Sn3GeO4 (Cm) | B3LYP | theoretical smallest direct gap: 2.980 eV
AlGaAs2 (P3m1, #156), under biaxial strain of +3.6% in the (0001) plane, other dimensions fixed | GW (G0W0 from PBEsol) | theoretical smallest direct gap: 1.173 eV
Bi4S3Te3, two-dimensional (2D) nanosheet, in-plane εxx = εyy = +0.8% | DFT-HSE06 | theoretical smallest direct gap: 1.247 eV
AlB3N4 (Imm2, #44), under an applied pressure of 1.5 GPa | GFN1-xTB (tight binding) (remark: doubtful: it relaxed to a cell whose proportions differ from the given one's by over 8%) | theoretical smallest direct gap: 1.291 eV
InSbSe2Te (R3m), +2% biaxial strain in the (0001) plane, other dimensions held | PBE+D3(BJ) | theoretical smallest direct gap: 0.402 eV
InYCa2Se5 (Cmc21, #36) | HSE06@PBE | theoretical smallest direct gap: 2.253 eV
CuZn2GaS4 (I-42m) | r2SCANh | theoretical smallest direct gap: 2.549 eV
Ga2Se3 (P6122, #178), under an applied pressure of 6 GPa | HSE06@PBE | theoretical smallest direct gap: 2.099 eV [lab value: Ga2Se3 (α, sphalerite, F-43m) at ambient pressure: smallest direct gap 2.1 eV]
SnSiO4 (Cmmm, #65), -2% biaxial strain parallel to (001) | HSE06@PBE | theoretical smallest direct gap: 4.404 eV
Na3As-type Na3Sb, +2.4% biaxial strain parallel to (11-20) | revPBE | theoretical smallest direct gap: 0.251 eV [lab value: Na3Sb (hexagonal, Na3As type, P63/mmc): band gap 1.1 eV (n-type)]
Zn2MgO3 (P3m1, #156), -1.5% biaxial strain parallel to (0001) | DFT-PBE | theoretical smallest direct gap: 1.228 eV [lab value: Zn2MgO3 (alloy, P63mc): band gap 3.99 eV (film, optical transmission)]
Y2GeSiO7 (Cm, #8), -1.5% [001] uniaxial strain | rSCAN | theoretical smallest direct gap: 5.093 eV
Ag3LiCl4 (C2/m, #12), -1.5% biaxial strain parallel to (001) | HSE06@PBE | theoretical smallest direct gap: 3.010 eV
HfPbCO (P3m1, #156) | mBJ | theoretical smallest direct gap: 0.282 eV
wurtzite InSb (P63mc, #186) | r2SCANh | theoretical smallest direct gap: 0.603 eV [lab value: InSb (cubic, F-43m): band gap 0.18 eV (300 K)]
BiCl3, two-dimensional (2D) nanosheet, uniaxial strain of +1.6% in the sheet plane, transverse to the shortest primitive vector, no Poisson relaxation | DFT-HSE06 | theoretical smallest direct gap: 4.247 eV